formula	symmetry	system	expt.	functional	volume [Å³ per atom]
NbMo	#35	(001) plane strained biaxially by -0.5%	-	PBEsol	16
AgAlSSe	#9	(010) plane strained biaxially by +0.75%	-	PBE	24
TiO2	P3121	+1.5% uniaxial strain along [0001]	unstrained TiO2 (P42/mnm): volume = 10.38 Å³/atom (diffraction)	MACE-MPA-0 (machine-learned potential)	20
Sr₂CaF₆	#71	(001) plane strained biaxially by +1.2%	-	PBEsol	15
GaAlAsSb	#156	(0001) plane strained biaxially by -1%	-	LDA	25
cubic perovskite lead metastannate	-	at 2 GPa	PbSnO3 (Fd-3m) at ambient pressure: volume = 15.39 Å³/atom (diffraction)	revTPSS	13
AlBP₂	#160	-	-	PET-MAD-S 1.6 (machine-learned potential)	16
ThSbTe	#129	-	-	r²SCAN	30
GaAl₅As₆	#25	-	-	SevenNet-0 (machine-learned potential)	24
SrHfBi₂Sb₂	#39	(100) plane strained biaxially by -1.5%	-	PET-MAD-S 1.6 (machine-learned potential)	30
Si₂CGe	#160	-3% axial strain in the [0001] direction	-	r2SCAN+rVV10	15
FeWN2	P-6m2	-	-	PBEsol	9
Ga3AlN4	Cm	Cm order with 42% unlike pairs	-	PBE	11
BaCaZr₂O₆	#225	-	-	r²SCAN	14
Ni₆CSi₂	#189	-	-	PBEsol	10
BaSrZrSnO₆	#216	-	-	MACE-MPA-0 (machine-learned potential)	15
Ba₂Mn₂Sb₂O	#194	(0001) plane strained biaxially by +1%	unstrained Ba2Mn2Sb2O (P63/mmc): volume = 27.50 Å³/atom (diffraction)	PBEsol	27
Sb4Se3Te3	Pmn21	-0.5% biaxial strain in the (010) plane	-	PBE+D3(BJ)	29
BaGaGeH	#156	-	-	PET-OMat-S (machine-learned potential)	22
CuInIr₄O₈	#216	-1.2% axial strain in the [110] direction	-	MACE-MPA-0 (machine-learned potential)	12
orthorhombic tridymite (silica)	#20	-2.4% axial strain in the [100] direction	unstrained SiO2 (C2221): volume = 15.08 Å³/atom (diffraction)	LDA	13
HfNb₃N₄	#15	-	-	r²SCAN	11
ZrGeSi₂O₈	#5	-	-	PBEsol	17
Sc₂NbVAl₄Sb₄	#21	(010) plane strained biaxially by +0.8%	-	PBEsol	19